DFT results

CsSnBr2I (Amm2) by DFT-r2SCAN → V/N 42.3 Å^3/atom
ordered AlP0.75As0.25 (R3m, #160), +6.75% shear strain between [1-100] and [0001] by HSE03 → calculated lowest direct bandgap 2.439 eV
PSe (P-3m1, #164), +2.25% uniaxial strain along [11-20], other dimensions held by PBE+D3(BJ) → mean NN distance 2.503 angstrom, smallest first-neighbour distance of phosphorus 2.351 angstrom, longest P bond length in the first coordination shell 2.675 angstrom
ordered Ga0.5Al1.5O3 (R3, #146), -3% uniaxial strain along [0001], other dimensions held by DFT-PBE → energy difference ΔE with respect to the unstrained lattice 11.29 meV atom⁻¹, uniaxial stress σ (positive in tension) -12.98 GPa
Tl2ZnZrS4 (C2/m), +1% biaxial strain in the (001) plane by HSE06@PBE → calculated band gap 1.71 eV
ordered ZnSe0.25S0.75 (P-43m, #215) by r2SCAN+D4 → calculated band gap 2.45 eV
FeAg (R-3m, #166), +1.6% biaxial strain in the (10-10) plane by DFT (LDA) → net magnetization 1.38 μB per atom
SnHgSeTe (Pmm2) by PBE+SOC → V/N 29.9 Å^3/atom
IrPt3Ge2Si2 (Pm, #6), +3% biaxial strain in the (001) plane by rev-vdW-DF2 → density of states within about 0.2 eV of the Fermi energy 0.287 states/eV per atom, energy difference ΔE with respect to the unstrained lattice 23.03 meV atom⁻¹, ⟨σ∥⟩ (tension positive) 7.308 GPa
ordered GeSe0.5S0.5 (Pmc21, #26) by DFT-HSE06 → calculated band gap 1.48 eV; vs expt.: GeSe0.5S0.5 (alloy, Pnma): band gap = 1.38 eV (polarised absorption and photoreflectance)
K2Li8TaNbO10 (P1, #1) by optB86b-vdW → hole effective mass (harmonic mean over directions) 2.232 m0
α-germanium monosulfide, +1% uniaxial strain along [010] by GW (G0W0@PBE) → calculated band gap 1.39 eV; vs expt.: unstrained GeS (Pnma): band gap = 1.59 eV (single crystal, room-temperature absorption)
ScInO3 (R3c), -1.2% biaxial strain in the (0001) plane by PET-MAD-S 1.6 (machine-learned potential) → energy difference ΔE with respect to the unstrained lattice 3.807 meV atom⁻¹, ⟨σ∥⟩ (tension positive) -4.233 GPa
BiSb3Se2Te4, two-dimensional (2D) nanosheet by DFT-HSE06 → ionization potential 5.42 eV
Fe6CoPt (Amm2) by PET-OMat-S (machine-learned potential) → V/N 12.4 Å^3/atom
WMo (Imma), started as C2/m by DFT-PBEsol → formation energy per atom -0.01 eV per atom
molybdenum (Im-3m, #229) by DFT-PBEsol → second-order elastic constant C44 107.2 GPa, m.p. 2788 K, Poisson's ratio (Voigt–Reuss–Hill average) 0.305, vL (polycrystal) 6.582 km s⁻¹, transverse elastic wave velocity in the polycrystal 3.489 km s⁻¹, Debye temperature from elastic constants 467.2 K; vs expt.: C44 = 109 GPa (body-centered cubic, quoted earlier experiment), melting point = 2895 K (polycrystal, metal wire), Poisson's ratio = 0.32 (isotropic), longitudinal speed of sound = 6250 m/s (298 K), transverse speed of sound = 3.35 km/s (polycrystal, 295 K), Debye temperature = 380 K (approximate value)
Mn2FeTe3 (R32, #155), -1.5% biaxial strain in the (0001) plane by DFT-PBE → V/N 20.8 Å^3/atom
HfSi3O8 (R3m, #160) by SevenNet-l3i5 (machine-learned potential) → V/N 20.0 Å^3/atom
zinc telluride (F-43m, #216), -3% uniaxial strain along [110] by MACE-MPA-0 (machine-learned potential) → V/N 29.5 Å^3/atom; vs expt.: unstrained ZnTe (F-43m): volume = 28.08 Å³/atom (diffraction)
lithium fluoride (Fm-3m, #225), at 5 GPa by DFT (LDA) → calculated lowest direct bandgap 10.29 eV; vs expt.: LiF (rock-salt, Fm-3m) at ambient pressure: band gap = 14.0 eV (approximate)
NiAs-type CrSb (P63/mmc), -1% uniaxial strain along [11-20] by DFT (LDA) → net magnetization 1.39 μB per atom
TaVN2 (P-3m1, #164) by MACE-MPA-0 (machine-learned potential) → formation energy per atom -0.92 eV per atom
bismuth chloride (Pm-3m, #221), -1% biaxial strain in the (001) plane by HSEsol → calculated band gap 1.40 eV